Computed values

* BaAuSeF (space group P4/nmm, tetragonal): SG4 (remark: without LO-TO splitting) highest-frequency Γ mode without LO–TO splitting 250 cm⁻¹
* CaAuP (space group P6_3/mmc, hexagonal): PBEsol (remark: without LO-TO splitting) highest-frequency Γ mode without LO–TO splitting 256 cm⁻¹
* Mg2Cd5STe6 (space group R3m, rhombohedral), under biaxial strain of +1.2% in the (0001) plane: HSE06 (remark: without LO-TO splitting) highest-frequency Γ mode without LO–TO splitting 359 cm⁻¹
* MgCu2SiS4 (space group I-42m, tetragonal): r²SCAN (remark: without LO-TO splitting) highest-frequency Γ mode without LO–TO splitting 503 cm⁻¹
* anatase-type zirconium(IV) oxide: r²SCAN (remark: without LO-TO splitting) highest-frequency Γ mode without LO–TO splitting 623 cm⁻¹; vs experimental value: ZrO2 (monoclinic, P21/c): highest zone-centre phonon 753 cm⁻¹ (powder, Raman spectroscopy)
* delafossite copper indium oxide (space group R-3m, rhombohedral): PBEsol+D3(BJ) (remark: without LO-TO splitting) highest-frequency Γ mode without LO–TO splitting 672 cm⁻¹; vs experimental value: highest zone-centre phonon 678 cm⁻¹ (3-layer polytype, powder, Raman)
* A15 Ta3Au (space group Pm-3n): r²SCAN (remark: without LO-TO splitting) highest-frequency Γ mode without LO–TO splitting 224 cm⁻¹
* Cu2HgSiSeS2Te (space group Cm), -1% uniaxial strain along [100]: r²SCAN (remark: without LO-TO splitting) highest-frequency Γ mode without LO–TO splitting 460 cm⁻¹
* InAlPAs (space group P3m1, trigonal): r²SCAN (remark: without LO-TO splitting) highest-frequency Γ mode without LO–TO splitting 413 cm⁻¹
* columbium (space group Fddd, orthorhombic), +1.5% (010) biaxial strain, out-of-plane dimension fixed: GFN1-xTB (tight binding) (remark: doubtful: it relaxed to a cell whose proportions differ from the given one's by over 8%; without LO-TO splitting) highest-frequency Γ mode without LO–TO splitting 96 cm⁻¹
* ZrTaSnS6 (space group P3m1, trigonal), at 3 GPa: r2SCAN+D3(BJ) (remark: without LO-TO splitting) highest-frequency Γ mode without LO–TO splitting 390 cm⁻¹
* Mg2CdZn3Te6 (space group P3m1): PBEsol (remark: without LO-TO splitting) highest-frequency Γ mode without LO–TO splitting 286 cm⁻¹